First-principles data

Compound, Symmetry, measured, Method, Result
hexagonal AlCdCe3S7, P6_3, -, r²SCAN, μ_0M_s 0.13 T
rhombohedral Pu3PbK3Se8, R-3m, -, r²SCAN+rVV10, μ_0M_s 0.32 T; spin polarisation at the Fermi level 100 %
monoclinic Ni2Fe, C2/m, "Ni2Fe (alloy, Fm-3m): saturation moment per atom 1.444 μB (2 K, SQUID)", r²SCAN, μ_0M_s 1.57 T; spin polarisation at the Fermi level -56 %
monoclinic PtPd4Ni, P2/m, -, r²SCAN, μ_0M_s 0.37 T; spin polarisation at the Fermi level -58 %
monoclinic Ni4O9P2, P2_1/c, -, r²SCAN+U, μ_0M_s 0.30 T
trigonal RuNiAgF6, P-31c, -, r²SCAN+U, μ_0M_s 0.28 T
monoclinic RhGd2LiO6, P2_1/c, -, r²SCAN, μ_0M_s 1.22 T; spin polarisation at the Fermi level 100 %
orthorhombic ZnLa3Ge2, Pnma, -, r²SCAN, μ_0M_s 0.073 T; spin polarisation at the Fermi level 72 %
trigonal ULiRbCl6, P-31c, -, r²SCAN+U, μ_0M_s 0.080 T
monoclinic AuNiLa3, C2/m, -, r²SCAN, μ_0M_s 0.048 T; spin polarisation at the Fermi level -3 %
monoclinic AuPbAg2Cl8, P2/m, -, r²SCAN+rVV10, μ_0M_s 0.040 T; spin polarisation at the Fermi level -45 %
tetragonal Zn2Co6CN, P4/mmm, -, r²SCAN, μ_0M_s 0.73 T; spin polarisation at the Fermi level -52 %
Hf2FeAl3, R-3m, -, r²SCAN, μ_0M_s 0.22 T; spin polarisation at the Fermi level 7 %
monoclinic Zn8Cu2Ru, C2/m, -, r²SCAN, μ_0M_s 0.039 T; spin polarisation at the Fermi level 8 %
monoclinic Pu2CrCs2Se6, C2/m, -, r²SCAN+rVV10, μ_0M_s 0.39 T; spin polarisation at the Fermi level 100 %
trigonal Ga6V10C, P-31m, -, r²SCAN, μ_0M_s 0.023 T; spin polarisation at the Fermi level -10 %
tetragonal Pd5Rh4V4, I4/m, -, r²SCAN, μ_0M_s 0.21 T; spin polarisation at the Fermi level 39 %
tetragonal SnCo2U2, P4/mbm, -, r²SCAN, μ_0M_s 0.37 T; spin polarisation at the Fermi level 26 %
tetragonal FeNbTa, I4mm, -, r²SCAN, μ_0M_s 0.20 T; spin polarisation at the Fermi level 3 %
cubic Co4MnHf, F-43m, -, r²SCAN, μ_0M_s 1.44 T; spin polarisation at the Fermi level -62 %
monoclinic U3MgBa4O12, C2/m, -, r²SCAN+U, μ_0M_s 0.14 T
cubic CrS2, Fd-3m, -, r²SCAN, μ_0M_s 0.45 T; spin polarisation at the Fermi level 78 %
hexagonal VRb6P4, P6_3mc, -, r²SCAN+rVV10, μ_0M_s 0.031 T; spin polarisation at the Fermi level -100 %
tetragonal PtMnTi2, P4/mmm, -, r²SCAN, μ_0M_s 0.17 T; spin polarisation at the Fermi level -28 %